DFT results

AgIr(SO4)2 in C2/m by r2SCANh → theoretical least direct gap 3.25 eV, density 5.44 g/cm³, energy above competing phases -16 meV/atom
Sr2VO(PO4)2 in No. 9 by HSE06 hybrid DFT → theoretical least direct gap 3.02 eV
AlSiSe in No. 166 by HSE06 hybrid DFT → theoretical least direct gap 2.41 eV, theoretical band gap with spin-orbit coupling 1.91 eV
Bi2(SeO3)2(SeO4) in No. 15 by HSEsol → theoretical least direct gap 5.22 eV, theoretical band gap with spin-orbit coupling 4.59 eV, density 6.13 g/cm³, energy above competing phases -23 meV/atom
Sm3GaO6 in No. 36 by HSE06 hybrid DFT (remark: 4f levels left out) → theoretical least direct gap 5.47 eV, theoretical band gap with spin-orbit coupling 5.31 eV
Sb2TeSe2 in No. 160 by HSE06 hybrid DFT → theoretical least direct gap 0.64 eV, theoretical band gap with spin-orbit coupling 0.33 eV
SrTiN2 in P4/nmm by HSE06 hybrid DFT → theoretical least direct gap 1.96 eV, theoretical band gap with spin-orbit coupling 1.94 eV; vs lab value: band gap = 1.63 eV (polycrystal, optical absorption edge)
Rb2Se3 in No. 36 by HSE06 hybrid DFT → theoretical least direct gap 1.67 eV, theoretical band gap with spin-orbit coupling 1.55 eV
ErZnAsO in P4/nmm by HSE06 hybrid DFT (remark: 4f levels left out) → theoretical least direct gap 1.75 eV, theoretical band gap with spin-orbit coupling 1.63 eV
CsKS in P4/nmm by HSE06 hybrid DFT → theoretical least direct gap 3.42 eV
ThNBr in No. 129 by HSE06 hybrid DFT → theoretical least direct gap 3.79 eV, theoretical band gap with spin-orbit coupling 3.62 eV
LaZrSbO6 in P312, no spin by r2SCAN meta-GGA → theoretical least direct gap 4.02 eV
LiNO3 in No. 167 by r2SCAN meta-GGA → theoretical least direct gap 4.03 eV
CaZnSi3O8 in No. 2 by HSE06 hybrid DFT → theoretical least direct gap 6.08 eV
Ba2SrTeO6 in R-3 by HSEsol → theoretical least direct gap 5.73 eV, theoretical band gap with spin-orbit coupling 5.55 eV, density 6.32 g/cm³, energy above competing phases -42 meV/atom
Cu2Ga2SeS3 in C2 by HSE06+D3 → theoretical least direct gap 2.13 eV, theoretical band gap with spin-orbit coupling 2.12 eV, density 4.85 g/cm³, energy above competing phases 4 meV/atom; vs lab value: CuGaS1.5Se0.5 (alloy, I-42d): optical gap = 2.14 eV (absorption)
Sr6P3N in R-3c by r2SCAN meta-GGA → theoretical least direct gap 0.41 eV
ordered Sc0.25Ga0.75N in No. 8 by HSE06 hybrid DFT → theoretical least direct gap 3.46 eV, theoretical band gap with spin-orbit coupling 3.40 eV, density 5.31 g/cm³, energy above competing phases 133 meV/atom
Rb3NbSe4 in No. 62 by HSE06 hybrid DFT → theoretical least direct gap 2.79 eV
melilite-type Sr2ZnGe2O7 by HSE06 hybrid DFT → theoretical least direct gap 5.03 eV, theoretical band gap with spin-orbit coupling 5.02 eV; vs lab value: band gap = 4.31 eV (powder, 295 K, diffuse reflectance)
Rb3TcN3 in No. 14 by HSE06 hybrid DFT → theoretical least direct gap 2.31 eV
NdBO3 in P-1 by HSE06 hybrid DFT (remark: 4f levels left out) → theoretical least direct gap 6.91 eV
CrSnSe3 in No. 148 by HSE06 hybrid DFT → theoretical least direct gap 1.42 eV
MgCdZn2Te4 in I-42m by HSE06 hybrid DFT → theoretical least direct gap 2.24 eV
Ag2CdGeTe2Se2 in No. 5 by HSE06 hybrid DFT → theoretical least direct gap 0.72 eV, theoretical band gap with spin-orbit coupling 0.56 eV
Sb3AsTe6 in P21/m by HSE06 hybrid DFT → theoretical least direct gap 0.47 eV, theoretical band gap with spin-orbit coupling 0.30 eV
HfSi2O6 in No. 15 by HSE06 hybrid DFT → theoretical least direct gap 7.60 eV
chalcopyrite CdSiSb2 by HSE06 hybrid DFT → theoretical least direct gap 0.94 eV
Ca2MnGe2O7 in P-421m by HSE06 hybrid DFT → theoretical least direct gap 3.38 eV, density 3.82 g/cm³, energy above competing phases 62 meV/atom
orthorhombic BiSbSe3 by HSE06 hybrid DFT → theoretical least direct gap 1.45 eV, theoretical band gap with spin-orbit coupling 1.00 eV
inverse spinel Zn2SnO4 in No. 74 by HSE06 hybrid DFT → theoretical least direct gap 2.84 eV
FeTi2O5 in No. 15 by r2SCAN+U → theoretical least direct gap 1.55 eV